| compound | symmetry | system | theory | remark | average volume per atom [Å³ per atom] | measured |
|---|---|---|---|---|---|---|
| HgSe2 | Pa-3 | - | SCAN | - | 25.8 | - |
| α-silicon nitride | P31c | -1.6% (0001) biaxial strain | DFT (PBEsol) | - | 10.3 | unstrained Si3N4 (P31c): volume 10.49 Å³/atom (diffraction) |
| La4Rh3 | I-43d | +0.5% (110) biaxial strain | MACE-MPA-0 (machine-learned potential) | - | 26.2 | unstrained La4Rh3 (I-43d): volume 25.70 Å³/atom (diffraction) |
| 2H-WTe2 | P63/mmc | +2.4% biaxial strain in the (0001) plane | rev-vdW-DF2 | - | 26.4 | - |
| hexagonal magnesium diboride | - | - | revPBE | - | 9.8 | volume 9.68 Å³/atom (diffraction) |
| Ni3SiW2 Laves phase | - | under uniaxial strain of -1.5% in the [0001] direction | SevenNet-l3i5 (machine-learned potential) | - | 12.2 | - |
| CdZnS2 | P3m1 | -2.4% uniaxial strain along [1-100] | Stillinger-Weber (force field) | - | 21.9 | - |
| Ca2HfSnO6 | Fm-3m | at 4.5 GPa | SevenNet-l3i5 (machine-learned potential) | - | 13.2 | - |
| wurtzite Si0.5Ge0.5 | - | under uniaxial strain of +1% in the [1-100] direction | PET-MAD-S 1.6 (machine-learned potential) | - | 21.5 | - |
| Ga2AlSbAs2 | Imm2 | - | DFT (PBEsol) | - | 24.8 | - |
| Al5GaNP5 | Cm | - | GFN1-xTB (tight binding) | - | 20.0 | - |
| CoO4SiZn | Imma | +1% (100) biaxial strain | DFT (PBEsol) | - | 9.8 | - |
| H2MoO6Sn | R-3 | - | SevenNet-l3i5 (machine-learned potential) | - | 9.3 | - |
| hexagonal vanadium disilicide | - | -1.5% (10-10) biaxial strain | r2SCAN meta-GGA | - | 12.2 | unstrained VSi2 (P6422): volume 12.82 Å³/atom (diffraction) |
| cubic diamond (carbon) | - | +3% (110) biaxial strain | AIREBO (force field) | - | 6.0 | unstrained C (Fd-3m): volume 5.67 Å³/atom (303 K, diffraction) |
| ordered MoS0.5Se1.5 | P3m1 | - | GFN1-xTB (tight binding) | doubtful: it relaxed to a cell whose proportions differ from the given one's by over 8% | 19.6 | - |
| Ba2O6SnTi | P4/mmm | under uniaxial strain of +1% in the [100] direction | rigid-ion Morse (force field) | - | 13.5 | - |
| AlGaO6Sc2 | P-6m2 | under uniaxial strain of -1.5% in the [1-100] direction | DFT (PBEsol) | - | 10.6 | - |
| LaN4TaZn2 | I-4m2 | - | DFT (PBEsol) | - | 12.9 | - |
| rock salt titanium nitride | Fm-3m | under uniaxial strain of +1% in the [110] direction | DFT (PBE) | - | 9.7 | unstrained TiN (Fm-3m): volume 9.49 Å³/atom (diffraction) |
| CdMgTe4Zn2 | Cm | - | PET-OMAD-S (machine-learned potential) | - | 30.8 | - |
| Mg3Se2SnTe2 | Pmmm | - | PET-OMat-S (machine-learned potential) | - | 25.7 | - |
| silica | P3121 | +2.4% (0001) biaxial strain | PET-OMAD-S (machine-learned potential) | - | 13.4 | unstrained SiO2 (P3121): volume 12.58 Å³/atom (diffraction) |
| LiZnC12 | P6/mmm | - | PET-MAD-S 1.6 (machine-learned potential) | - | 12.4 | - |
| NbO6Pb2Sn | I4/m | - | WC | - | 14.0 | - |
| PrAlSn | I41md | +3% biaxial strain in the (001) plane | SevenNet-0 (machine-learned potential) | - | 27.0 | - |
| platinum disulfide | P-3m1 | under uniaxial strain of -1.5% in the [11-20] direction | DFT-LDA | - | 16.5 | unstrained PtS2 (P-3m1): volume 18.26 Å³/atom (diffraction) |
| HfO5W | I4mm | at 20 GPa | DFT (PBEsol) | - | 13.7 | - |
| Ge2SiN4 | Pm | - | r2SCAN meta-GGA | - | 11.8 | - |
| Ba6GeN2Te | P-6m2 | -0.5% (0001) biaxial strain | PET-MAD-S 1.6 (machine-learned potential) | - | 32.2 | - |
| ordered Sn0.125Si0.375Ge0.5 | Cm | ordered Cm structure with 46% unlike-atom pairs | MACE-MPA-0 (machine-learned potential) | - | 23.4 | - |
| NbRu | P-6m2 | - | r2SCAN meta-GGA | - | 15.7 | NbRu (P4/mmm): volume 15.21 Å³/atom (diffraction) |